First-principles data

| crystal | symmetry | functional | remark | highest optical phonon frequency at Γ [cm⁻¹] | measured |
|---|---|---|---|---|---|
| Ca2CoZrO6 | P21/c | r²SCAN+U | without LO-TO splitting | 765 | - |
| strontium gold phosphide Sr2AuP | P21/m, #11 | r²SCAN+rVV10 | without LO-TO splitting | 199 | - |
| Ag2 Ba1 S1 Sn1 Te3 | P1, #1 | r²SCAN+rVV10 | without LO-TO splitting | 325 | - |
| AgGaP2Se6 | P-31c | r²SCAN+rVV10 | without LO-TO splitting | 465 | - |
| barium zinc oxide BaZnO2 | P3121, #152 | r2SCAN meta-GGA | without LO-TO splitting | 629 | - |
| Al3 B4 Nd1 O12 | R32, #155 | r2SCAN meta-GGA | without LO-TO splitting | 1367 | highest zone-centre phonon = 1367 cm⁻¹ (powder, IR absorption in KBr) |
| strontium beryllium nitride SrBe2N2 | I4/mcm, #140 | r2SCAN meta-GGA | without LO-TO splitting | 1045 | - |
| O2 Sc2 Se1 | P63/mmc, #194 | r2SCAN meta-GGA | without LO-TO splitting | 629 | - |